Simulation summary

formula  space group  case  method  remark  result  experiment
InAl₃N₄  No. 8  +3% uniaxial strain along [010], other dimensions held  r²SCAN  -  calculated band gap 2.74 eV  -
AuO₂  No. 63  -1.5% biaxial strain in the (001) plane  rev-vdW-DF2  -  density of states within about 0.2 eV of the Fermi level 0.797 states/eV per atom  -
TaNbO₅  No. 26  -0.75% uniaxial strain along [010]  HSE06@PBE  -  calculated smallest direct gap 4.553 eV  -
AuBe5-type ZrNi5  F-43m  -1.6% biaxial strain in the (111) plane  GGA-PBE  -  density of states within about 0.2 eV of the Fermi level 1.145 states/eV per atom; spin polarisation near the Fermi level -20.56 %; largest spin moment on one atom 0.247 μB; energy relative to the unstrained cell 7.242 meV/atom; mean in-plane stress, positive in tension -5.711 GPa  -
NbTiO₄  No. 123  +0.8% uniaxial strain along [001]  GGA-PBEsol  -  volume 9.7 Å³ per atom  -
Na6SbBi  P-6m2  -  LDA  -  calculated band gap 0.00 eV  -
Ga₂SeS  No. 31  -  MACE-MPA-0 (machine-learned potential)  -  volume 25.7 Å³ per atom  -
Zr6VTe2  P-62m  -  RPBE  -  formation energy -0.41 eV per atom  -
WGeSiO₆  No. 3  -  r²SCAN  -  mean distance from the W site to its 4 nearest neighbours 1.871 Å  -
columbite TiO₂  -  -  r2SCAN+rVV10  -  calculated smallest direct gap 3.044 eV  TiO2 (anatase, I41/amd): smallest direct gap = 3.98 eV (experiment quoted from earlier work)
trigonal Se  -  at 0.5 GPa  PBE+D3(BJ)  -  lattice constant a 4.016 Å; lattice constant c 5.142 Å; density 5.477 g/cm³; mean distance to the nearest neighbour 2.449 Å; shortest distance from Se to its first shell of neighbours 2.449 Å; longest distance from Se to its first shell of neighbours 2.449 Å  Se (gray, P3121) at ambient pressure: a = 4.36, c = 4.95 Å (298 K); Se (α, blue, hexagonal, P3121) at ambient pressure: density = 4.79 g/cm³ (293 K)
WMo₃Se₄Te₄  No. 44  +0.75% biaxial strain in the (010) plane  GGA-PBE  -  calculated band gap 0.72 eV  -
MoReS₄  No. 12  -1% uniaxial strain along [001]  r2SCAN+D3(BJ)  -  lattice constant a 25.14 Å; lattice constant b 3.157 Å; lattice constant c 5.454 Å; density 6.449 g/cm³; mean distance to the nearest neighbour 2.380 Å; shortest distance from S to its first shell of neighbours 2.359 Å  -
TiAl2  Cmmm  +2% uniaxial strain along [010]  GGA-PBE  -  volume 16.1 Å³ per atom  unstrained TiAl2 (Cmmm): volume = 16.09 Å³/atom (diffraction)
Ti₃V₃C₂N₄  No. 12  +1.2% biaxial strain in the (001) plane  GGA-PBE  -  density of states within about 0.4 eV of the Fermi level 0.522 states/eV per atom; energy relative to the unstrained cell 4.517 meV/atom; mean in-plane stress, positive in tension 6.494 GPa  -
InScNAs  No. 156  -  PET-OMAD-S (machine-learned potential)  without LO-TO splitting  highest zone-center phonon frequency 460 cm⁻¹  -
CsNaPb₂I₆  No. 123  -  GGA-PBE  -  mean electron effective mass 0.17 electron masses  -
NbWTi₂Se₈  No. 156  at 6 GPa  GGA-PBE  -  density of states within about 0.4 eV of the Fermi level 0.423 states/eV per atom  -
Ta₃C₂Si  No. 194  -1.5% biaxial strain in the (0001) plane  r2SCAN+SOC  -  density of states within about 0.4 eV of the Fermi level 0.416 states/eV per atom  -
Li2TaSbO6  R3  -  HSE06@PBE  -  calculated smallest direct gap 5.392 eV  -
YTi₂Sn₂Sb  No. 99  at 2 GPa  GGA-PBE  -  density of states within about 0.2 eV of the Fermi level 0.918 states/eV per atom  -
magnetite (Fe₃O₄)  -  +2.4% uniaxial strain along [111]  GGA-PBE  not the ground state  volume 11.1 Å³ per atom  unstrained Fe3O4 (Fd-3m): volume = 10.53 Å³/atom (8 K, diffraction)
BaSrTi2O6  Pm  -  AM05  doubtful: it includes the strain energy of another functional's geometry  formation energy -3.13 eV per atom  -
PtAuAg₂Zn₄  No. 47  -  revPBE  -  density of states within about 0.2 eV of the Fermi level 0.288 states/eV per atom  -